Measurements on Ni3Fe (Pm-3m) find a volume of 11.14 Å³/atom (diffraction). With LDA, we obtain for L12 Ni$_3$Fe a volume of 10.3 Å³/atom.
Calculations on GaAl$_4$N$_2$Sb$_3$ in I-4m2 with TM yield a calculated band gap of 0.00 eV.
With PBEsol, we obtain for Nb$_3$Pd in Pm-3n a Poisson's ratio (Hill average) of 0.333, a longitudinal speed of sound in a polycrystal of 5.676 km/s, a transverse speed of sound in a polycrystal of 2.839 km/s and an elastic Debye temperature of 369.7 K.
With r2SCAN+D3(BJ)-ATM, we obtain for MgZn3Hg2O6 in Pm a volume of 11.9 Å³/atom.
Calculations on Lu$_6$TaO$_{12}$ in R-3 with PBEsol yield a volume of 12.6 Å³/atom.
With r²SCAN, we obtain for TaPd$_4$ in I4/m a density of states within about 0.2 eV of the Fermi level of 0.748 states/eV per atom.
Calculations on Sc$_2$ZnGeO$_6$ in R3 with r2SCAN+D3(BJ)-ATM yield a mean electron effective mass of 0.51 m_e.
Calculations on ordered Zr$_{0.25}$Ti$_{0.75}$N in Pmmm with HISS yield a density of states within about 0.2 eV of the Fermi level of 0.302 states/eV per atom.
Calculations on Ba$_2$LaSbO$_6$ in Fm-3m with MACE-MPA-0 (machine-learned potential) (remark: without LO-TO splitting) yield a highest zone-center phonon frequency of 710 cm-1.
Calculations on CdSiCl$_6$ in R-3 with LDA yield a mean electron effective mass of 0.44 m_e.
With PBEsol, we obtain for NaCu$_3$S$_2$ in P-3m1 an elastic Debye temperature of 220.1 K.
With LDA, we obtain for Ti2Mo2Se5Te3 in P3m1 a density of states within about 0.4 eV of the Fermi level of 0.416 states/eV per atom.
Calculations on Pd2CdZn6 in P-62m with HSE06 yield a density of states within about 0.2 eV of the Fermi level of 0.216 states/eV per atom.
Calculations on Hf$_2$PtSi$_2$ in Immm with vdW-DF2 yield a lowest optical phonon at the zone centre (negative if imaginary) of 91.81 cm⁻¹.
With PBE0, we obtain for Ba2MgTe2F2 in P-4m2 a calculated smallest direct gap of 3.856 eV, a shear modulus (Hill average) of 21.19 GPa, a Young's modulus (Hill average) of 54.19 GPa, an elastic constant C11 of 79.51 GPa, an elastic constant C12 of 18.46 GPa and an elastic constant C13 of 30.47 GPa.
Calculations on Ca$_2$MgAl$_6$C$_6$ in P-31m with HSE06 (remark: doubtful: it includes the strain energy of another functional's geometry) yield an energy of mixing from MgAl2C2 and CaAl2C2 in the P-3m1 structure of 15.99 meV/atom.
Calculations on Ti$_4$NiPd in P4/mmm with PET-OMat-S (machine-learned potential) yield a volume of 15.4 Å³/atom.
With r²SCAN, we obtain for ordered Zn$_{0.25}$Cd$_{0.75}$S in P-43m a static dielectric constant of 9.1.
Calculations on Mg$_3$Ir$_2$Cu in Cmmm with HSE06 yield an elastic Debye temperature of 352.4 K.
With r²SCAN, we obtain for Mg2Te3O in P21 a lowest optical phonon at the zone centre (negative if imaginary) of 43.81 cm⁻¹, a mean electronic relative permittivity of 7.778 and a long-wavelength refractive index (mean over directions) of 2.789.
With BEEF-vdW, we obtain for CaAl$_2$Te$_4$ in I422 a bulk modulus of 26 GPa.
With PBEsol, we obtain for NaBSiS4 in I-4 (remark: doubtful) a mean electron effective mass of 0.71 m_e.
Calculations on HfTiCu in I4mm with WC yield a formation energy of -0.12 eV/atom.
Calculations on BaCaLi$_2$P$_2$ in P-3m1 with r²SCAN yield a volume of 22.0 Å³/atom.